According to r2SCAN+rVV10, CsLaCdTe3 (Cmcm) has a density of 5.40 g/cm³, a decomposition energy ΔEd (compound minus competing phases) of -20 meV atom⁻¹ and a cohesive energy (E_coh) of 3.68 eV atom⁻¹. Experimentally, CsLaCdTe3 (Cmcm) has a density of 5.404 g/cm³ (orthorhombic, calculated from X-ray cell).
At the r2SCAN+rVV10 level, NaSbP₂S₆ (P2₁, monoclinic) shows a density of 2.92 g/cm³, a decomposition energy ΔEd (compound minus competing phases) of 8 meV atom⁻¹ and a cohesive energy (E_coh) of 3.48 eV atom⁻¹.
According to r²SCAN, Li3Mg3P2N (I-4m2) has a density of 2.18 g/cm³, a decomposition energy ΔEd (compound minus competing phases) of 119 meV atom⁻¹ and a cohesive energy (E_coh) of 3.15 eV atom⁻¹.
According to the Bethe-Salpeter equation (on r2SCAN's bands, from HSE06's gap), TiCdCs₂Se₄ (Fddd, orthorhombic) (gap: HSE06) has an energy of the lowest optically active exciton (with Eg from HSE06) of 2.15 eV.
At the isotropic Eliashberg theory in r2SCAN level, Be₃Pt₂Dy (P6/mmm, hexagonal) shows an isotropic Eliashberg Tc of 2.4 K.
At the r²SCAN level, CaLi₂C (Fm3̄m, cubic) shows a calculated energy gap of 0.79 eV.
According to r²SCAN, UTl₄O₅ (I4/m, tetragonal) has a formation energy of -1.82 eV atom⁻¹.
At the PBEsol level, PtCaGe (Pnma, orthorhombic) (wavelength: 633, thickness: 10) shows a CIELAB chroma C*ab of 12, a fraction of incident solar radiation absorbed by a flat surface of 43 %, a visible light transmittance of a film 10 nm thick of 41 %, a width of the spectral range with hyperbolic behavior of 0.00 eV and a ΔR between polarizations at 633 nm of 26 points.
At the r²SCAN level, Mg5ScAl7Si5N18 (P1) (remark: without LO-TO splitting) shows a maximum zone-center phonon frequency (no LO-TO splitting) of 958 cm-1.
According to r²SCAN, scheelite-type BaMoO4 (I41/a) (remark: without LO-TO splitting) has a maximum zone-center phonon frequency (no LO-TO splitting) of 907 cm-1. Experiment gives it a highest zone-centre phonon of 892 cm⁻¹ (spontaneous Raman).
According to r²SCAN, Rh₄Ca₃K₉Si₄ (P4/nmm, tetragonal) has a volume of 46.5 Å3/atom.
According to r²SCAN, Y3Ru (Pnma) has a formation energy of -0.29 eV atom⁻¹.